Simulation summary

PBEsol gives RbGeBrI2 [Cm] (+3.6% uniaxial strain along [001], other dimensions held) (remark: without LO-TO splitting) an ω_max(Γ) of 174 1/cm.
PBEsol+D3(BJ) predicts that silver copper sulfide [Cmcm, orthorhombic] ((010) biaxial strain, ε = -3.6%) (remark: doubtful: it relaxed to a cell whose proportions differ from the given one's by over 8%; without LO-TO splitting) has an ω_max(Γ) of 330 1/cm.
PET-OMAD-S (machine-learned potential) predicts that HfMoCO [P3m1, trigonal] (remark: without LO-TO splitting) has an ω_max(Γ) of 708 1/cm.
rev-vdW-DF2 predicts that ScNbN₂Br₂ [P-6m2, hexagonal] (remark: without LO-TO splitting) has an ω_max(Γ) of 714 1/cm.
PBE gives Ni2AsSb [P-6m2] (at 2 GPa) (remark: without LO-TO splitting) an ω_max(Γ) of 279 1/cm.
PET-OMat-S (machine-learned potential) gives Mn₅FeSn₂ [Amm2, orthorhombic] (remark: without LO-TO splitting) an ω_max(Γ) of 303 1/cm.
PBEsol predicts that MnFe [P4/mmm, tetragonal] (remark: doubtful; without LO-TO splitting) has an ω_max(Γ) of 170 1/cm.
r²SCAN gives NaMgAs [P4/nmm, tetragonal] (uniaxial strain ε = -1% along [100]) (remark: without LO-TO splitting) an ω_max(Γ) of 318 1/cm.
LDA predicts that a 2D slab of GeSSe (+2.4% in-plane uniaxial strain perpendicular to the shortest lattice vector, other dimensions fixed) (remark: without LO-TO splitting) has an ω_max(Γ) of 361 1/cm.
PBEsol predicts that NbMo₂ [P-3m1, trigonal] (+3.6% equibiaxial strain in (0001), other strain components zero) (remark: without LO-TO splitting) has an ω_max(Γ) of 206 1/cm.
MACE-MPA-0 (machine-learned potential) predicts that KBiZr₂O₆ [I-42m, tetragonal] (remark: without LO-TO splitting) has an ω_max(Γ) of 734 1/cm.
PBE predicts that NiAs-type PtSb [P63/mmc] (remark: without LO-TO splitting) has an ω_max(Γ) of 172 1/cm.
PBE gives SiO2 [I41/amd] (remark: without LO-TO splitting) an ω_max(Γ) of 895 1/cm. Experiment gives SiO2 (P42/mnm) a highest zone-centre phonon of 966.2 cm⁻¹ (Raman).
EAM (force field) gives TaCu [P-6m2, hexagonal] (remark: without LO-TO splitting) an ω_max(Γ) of 238 1/cm.
PBE predicts that ordered ZnS₀.₅Te₀.₅ [P-4m2, tetragonal] ((001) biaxial strain, ε = -3%) (remark: without LO-TO splitting) has an ω_max(Γ) of 264 1/cm.
PBEsol predicts that lanthanum lutetium oxide [P3m1, trigonal] (remark: without LO-TO splitting) has an ω_max(Γ) of 517 1/cm.
SevenNet-0 (machine-learned potential) predicts that Cs₂SnGeCl₆ [Pm, monoclinic] (remark: without LO-TO splitting) has an ω_max(Γ) of 299 1/cm.
r²SCAN predicts that Sc5InN6 [P2/m] (+2% uniaxial strain along [010], other dimensions held) (remark: without LO-TO splitting) has an ω_max(Γ) of 638 1/cm.
MACE-MPA-0 (machine-learned potential) gives L12 ZrIr₃ ((001) biaxial strain, ε = +1%) (remark: without LO-TO splitting) an ω_max(Γ) of 187 1/cm.
PBEsol gives ZrTi₂N₂O [I4mm, tetragonal] (remark: without LO-TO splitting) an ω_max(Γ) of 622 1/cm.
r²SCAN predicts that CaMgFeH₆ [F-43m, cubic] (remark: without LO-TO splitting) has an ω_max(Γ) of 1839 1/cm.
PBEsol predicts that B20 RuGe (+1.5% equibiaxial strain in (001), other strain components zero) (remark: without LO-TO splitting) has an ω_max(Γ) of 291 1/cm.
rev-vdW-DF2 gives NiAl2 [P-3m1] (-2.4% uniaxial strain along [0001]) (remark: without LO-TO splitting) an ω_max(Γ) of 370 1/cm.
rev-vdW-DF2 predicts that MgPbO₂ [P4/nmm, tetragonal] (remark: without LO-TO splitting) has an ω_max(Γ) of 637 1/cm.